Computed values

Task: estimate the r2SCAN+D3(BJ)-ATM+SOC result for the (100) surface of SrB2C2 in P4/mbm (13.5 Å film) (remark: doubtful: it includes the strain energy of another functional's geometry).
Answer: surface energy σ 2.02 J/m²

Q: What does optB86b-vdW give for Sc2Cu4Al5Ga in Cmmm, no. 65 (remark: doubtful: it includes the strain energy of another functional's geometry)?
A: The formation energy from the elements is -0.33 eV/atom.

Q: What does HSE06 give for CuInSe2 in I-42m, no. 121?
A: The volume per atom is 27.4 Å³ per atom.
As measured, CuInSe2 (I-42d) has a volume of 24.24 Å³/atom (diffraction).

Q: What does r2SCAN+rVV10 give for an indium atom occupying a vanadium lattice site (In_V) (site 1 of 3) in HfV3O8 in Pmmm, no. 47 (on 1 of 9 sublattice sites) (remark: doubtful: it includes the strain energy of another functional's geometry)?
A: The substitution energy is 2.86 eV.

Q: What does HSE06 give for Br substituting for Te (next to 3 Sc) in Sc2GeSb2Te7 in P-3m1 (1 in 21) (remark: doubtful: it includes the strain energy of another functional's geometry)?
A: The substitution energy is -0.08 eV.

Q: What does HSE06 give for Nb5Ru6Pt in Immm, no. 71?
A: The calculated energy gap is 0.00 eV.

Q: What does HISS give for Al5As3Sb2 in Imm2?
A: The calculated direct gap E_g,dir is 1.581 eV.

Q: What does HSE06+D3 give for a 2D sheet of Mo2SSeTe2 in C2/m, no. 12 (2 monolayers)?
A: The calculated direct gap E_g,dir is 1.738 eV.